Calculated properties

Compound & Symmetry & System & experiment & Theory & Remark & Result \\
\hline
W2MoReS8 & P-6m2 & - & - & r²SCAN+D3(BJ) & - & magnetic moment 0.07 Bohr magnetons per atom \\
Ta3IrO8 & P2/m & - & - & PBE & - & mean atomic volume 11.9 Å³/atom \\
ordered Hf$_{0.4}$Zr$_{0.6}$S$_2$ & - & 2D sheet, biaxial in-plane strain ε = +2.4% & - & r2SCAN & - & CBM depth below vacuum 5.10 eV \\
Rb2SeCl3I3 & R3m & at 6 GPa & - & PBEsol & - & m$_e$* 0.21 mₑ \\
InGaBi2 & P4/mmm & +4.5% biaxial strain in the (001) plane, other dimensions held & - & MS2 & - & calculated band gap E$_g$ 0.00 eV \\
AlC$_2$InTi$_4$ & #187 & +1.5% isotropic strain within the (0001) plane & - & PBEsol & - & a-axis length 3.121 Å; c-axis lattice parameter 13.74 Å; volumetric mass density 5.120 g/cm³; ⟨d$_{NN}$⟩ 2.321 Å; shortest C nearest-neighbour distance 2.108 Å; first-shell C bond distance (max.) 2.123 Å \\
SnGe2C & P3m1 & - & - & LDA & - & DOS near E$_F$ (about ±0.2 eV) 0.434 states/eV per atom; ⟨v$_F$⟩ 7.381 10⁵ m/s \\
fcc Co & - & - & Debye temperature 410 K (cubic) & PBE & - & Debye temperature (elastic) 499.2 K \\
C$_2$Mn$_5$ScSn$_2$ & #139 & - & - & MACE-MPA-0 (machine-learned potential) & - & formation energy -0.19 eV atom⁻¹ \\
Bi$_2$Co$_2$NbSc & #160 & - & - & LDA & - & volumetric mass density 10.29 g/cm³; ⟨d$_{NN}$⟩ 2.544 Å; a-axis length 4.258 Å; c-axis lattice parameter 20.76 Å; Bi-site bond distance averaged over the first neighbor shell 2.785 Å \\
ordered In$_{0.5}$Al$_{0.5}$P & #115 & under uniaxial strain of -1% in the [001] direction & - & GLLB-SC & - & m$_e$* 0.33 mₑ \\
zinc-blende CSn & - & - & - & LDA & - & mean atomic volume 15.6 Å³/atom \\
In$_3$NaP$_4$Sr & #215 & - & - & PBE+D4 & doubtful & frequency of the lowest Γ-point optical mode (negative values denote imaginary frequencies) 59.87 cm^-1 \\
diamond-cubic Ge & #227 & - & volume 22.63 Å³/atom (298 K, diffraction) & LAK & - & mean atomic volume 24.3 Å³/atom \\
GeSb & F-43m & - & - & MACE-MPA-0 (machine-learned potential) & - & E − E$_{rocksalt}$ 121.0 meV per atom \\
Nd$_2$Ni$_2$O$_5$ & #55 & - & - & PBE+U & - & formation energy -2.53 eV atom⁻¹ \\